First-principles data

AgSnSe2 (space group R-3m, #166); r2SCAN+rVV10; shear elastic modulus: 30 GPa; Young modulus: 78 GPa
RbHoTe4 (space group P4/nbm, #125); r2SCAN+U; shear elastic modulus: 18 GPa; Young modulus: 44 GPa
Nd2Zn15Ge2 (space group R-3m, #166); r²SCAN; shear elastic modulus: 49 GPa; Young modulus: 123 GPa
SnV3O9 (space group Cc, #9); r2SCAN+U; shear elastic modulus: 47 GPa; Young modulus: 113 GPa
CdI2-type ZrSe2; r2SCAN+D4; shear elastic modulus: 21 GPa; Young modulus: 52 GPa
Au; r²SCAN; shear elastic modulus: 18 GPa; Young modulus: 52 GPa [measured: shear modulus = 27.6 GPa, Young's modulus = 78 GPa (fcc)]
NaLuO2 (space group R-3m); r²SCAN; shear elastic modulus: 66 GPa; Young modulus: 163 GPa
Ti2MoIn (space group P4/mmm, #123); r²SCAN; shear elastic modulus: 62 GPa; Young modulus: 162 GPa
Y6Ir5 (space group C2/m, #12); r2SCAN+rVV10; shear elastic modulus: 24 GPa; Young modulus: 66 GPa
Li3BaSn2 (space group C2/m); r²SCAN; shear elastic modulus: 18 GPa; Young modulus: 44 GPa
YMnSi (space group P4/nmm, #129); r²SCAN; shear elastic modulus: 66 GPa; Young modulus: 157 GPa
ZrCu4Ag (space group F-43m); r²SCAN; shear elastic modulus: 70 GPa; Young modulus: 181 GPa
MgSn2O5 (space group Cmcm); r²SCAN; shear elastic modulus: 67 GPa; Young modulus: 175 GPa
Ba2MgTe3 (space group Pnma, #62); r²SCAN; shear elastic modulus: 17 GPa; Young modulus: 44 GPa
Sb8Se3 (space group R-3m, #166); r2SCAN+rVV10; shear elastic modulus: 24 GPa; Young modulus: 59 GPa
SbAsTe3 (space group C2/m, #12); r2SCAN+rVV10; shear elastic modulus: 17 GPa; Young modulus: 42 GPa
Ba3Pd6Tl5 (space group Immm, #71); r²SCAN; shear elastic modulus: 14 GPa; Young modulus: 40 GPa
C4H7AsO2S2 (space group P2_12_12_1, #19); r2SCAN+rVV10; shear elastic modulus: 7 GPa; Young modulus: 18 GPa
ordered Mg0.25Hg0.5Zn0.25S (space group I-4, #82); r2SCAN+rVV10; shear elastic modulus: 19 GPa; Young modulus: 53 GPa
Ti2SnC MAX phase (space group P6_3/mmc, #194); r²SCAN; shear elastic modulus: 100 GPa; Young modulus: 245 GPa [measured: shear modulus = 83.9 GPa, Young's modulus = 207.4 GPa]
Sc3Rh2Ge3 (space group Cmcm, #63); r²SCAN; shear elastic modulus: 48 GPa; Young modulus: 129 GPa
SrTa4O11 (space group P6_322, #182); r²SCAN; shear elastic modulus: 37 GPa; Young modulus: 103 GPa
Ba5As3O (space group I4/mcm, #140); r²SCAN; shear elastic modulus: 22 GPa; Young modulus: 53 GPa
Ruddlesden–Popper Nd2Ti2O5S2; r2SCAN+rVV10; shear elastic modulus: 65 GPa; Young modulus: 169 GPa